When Ni2TaAl [P4/mmm] is calculated with PBEsol, the θD^el is 402.4 K. As measured, Ni2TaAl (Fm-3m) has a Debye temperature of 299 K (calorimetric, low-temperature specific heat).

We ran r2SCAN on tetragonal HgAsSb [P4/nmm] and found that its θD^el is 150.8 K.

We ran GFN1-xTB (tight binding) on monoclinic Ga6PAs5 [C2] and found that its θD^el is 287.4 K.

When Ba2TiO3H [Immm] is calculated with r2SCAN, the θD^el is 379.5 K.

When orthorhombic ordered GaP0.25As0.25Sb0.5 [Amm2] is calculated with SevenNet-0 (machine-learned potential), the θD^el is 215.0 K.

When rhombohedral MgTiBr6 [R-3] is calculated with HISS, the θD^el is 227.6 K.

We ran PBEsol on monoclinic Sn2InTe4 [P2/m] and found that its θD^el is 179.8 K.

We ran PET-OMat-S (machine-learned potential) on triclinic Zr2VTe4 [P-1] and found that its θD^el is 242.5 K.